DFT results

WTaN₂ (P6̄m2, No. 187); DFT-LDA; N(E) within ~0.2 eV of E_F 0.402 states/eV per atom; mean Fermi velocity ⟨v_F⟩ 5.762 10⁵ m/s
Ag₂NiPd (Pmmm, No. 47), -0.8% biaxial strain in the (010) plane; DFT (PBE) (remark: doubtful); N(E) within ~0.2 eV of E_F 0.946 states/eV per atom; spin polarization near the Fermi level -54.49 %
Sn₂RbPCl₆ (P4/mmm, No. 123), +2.4% biaxial strain in the (100) plane; DFT (PBEsol); N(E) within ~0.2 eV of E_F 1.430 states/eV per atom; strain energy 7.166 meV/atom; mean in-plane stress σ_∥ (positive = tensile) 1.483 GPa
SnTaSe₄, 2D sheet, +1.5% uniaxial strain along a shortest lattice vector; DFT (PBE); N(E) within ~0.2 eV of E_F 0.438 states/eV per atom; strain energy 1.459 meV/atom; uniaxial stress (tension positive) 0.679 N/m
Sn₂HgPb₂Te₅ (P4mm, No. 99), -1% biaxial strain in the (001) plane; DFT-LDA (remark: doubtful: the k-mesh, or the interpolation on it, may be too coarse); N(E) within ~0.2 eV of E_F 0.316 states/eV per atom
AlInNSb (P3m1, No. 156); MS2; N(E) within ~0.2 eV of E_F 0.203 states/eV per atom
BiSnBaNaO₆ (F4̄3m, No. 216); DFT (PBE) (remark: doubtful); N(E) within ~0.2 eV of E_F 0.171 states/eV per atom
NaTlO (P4/nmm, No. 129); DFT-LDA; N(E) within ~0.2 eV of E_F 0.315 states/eV per atom
HfSi₃C₂Ge₂ (P3m1, No. 156); SCAN; N(E) within ~0.2 eV of E_F 0.260 states/eV per atom
TiBiFe2O6 (R3), at 6 GPa; DFT (PBEsol) (remark: not the ground state); N(E) within ~0.2 eV of E_F 0.584 states/eV per atom; spin polarization near the Fermi level -90.90 %; maximum site-projected spin moment 3.483 μ_B
Co₃PdSi₄ (R3, No. 146); rSCAN; N(E) within ~0.2 eV of E_F 0.411 states/eV per atom
HfPtSe10, sheet, on the lattice of HfZrSe10; DFT-LDA; N(E) within ~0.2 eV of E_F 0.650 states/eV per atom
SnCu₂Ag (Amm2, No. 38); PW91; N(E) within ~0.2 eV of E_F 0.258 states/eV per atom
Ni4Si3Ge (Pm); DFT (PBEsol) (remark: doubtful: the k-mesh, or the interpolation on it, may be too coarse); N(E) within ~0.2 eV of E_F 0.251 states/eV per atom
L10 PtNi (P4/mmm), at 4 GPa; AM05; N(E) within ~0.2 eV of E_F 1.896 states/eV per atom
B20 MnSi, +1.6% uniaxial strain along [111], other dimensions held; DFT (PBE); N(E) within ~0.2 eV of E_F 0.639 states/eV per atom; spin polarization near the Fermi level -41.79 %; maximum site-projected spin moment 0.967 μ_B [measured: unstrained MnSi (P213): ordered moment = 0.4 μB (for Mn, roughly, in the limit of 0 K)]